Simulation summary

r²SCAN gives Ca2CrRuO6 [R-3] a volume of 11.0 Å3/atom.

r²SCAN predicts that Ti3Sn [Fm-3m] has a volume of 17.9 Å3/atom.

r2SCAN+rVV10 gives NiPS3 (nickel thiophosphate) [C2/m] a volume of 18.5 Å3/atom.

GGA-PBE gives Cs2HgSnS4 [Fddd] a volume of 37.0 Å3/atom.

PBE0 predicts that ZnP2O6 (zinc metaphosphate) [C2/c] has a volume of 12.0 Å3/atom. Experiment gives ZnP2O6 (Cc) a volume of 13.17 Å³/atom (293 K, diffraction).

r²SCAN predicts that Tl2SnCl6 [Fm-3m] has a volume of 28.0 Å3/atom. Experimentally, it has a volume of 27.53 Å³/atom (diffraction).

HSEsol predicts that Na2CuBe3As3 [Imm2] has a volume of 16.0 Å3/atom.

r²SCAN gives TiCrBN [Cmcm] a volume of 8.8 Å3/atom.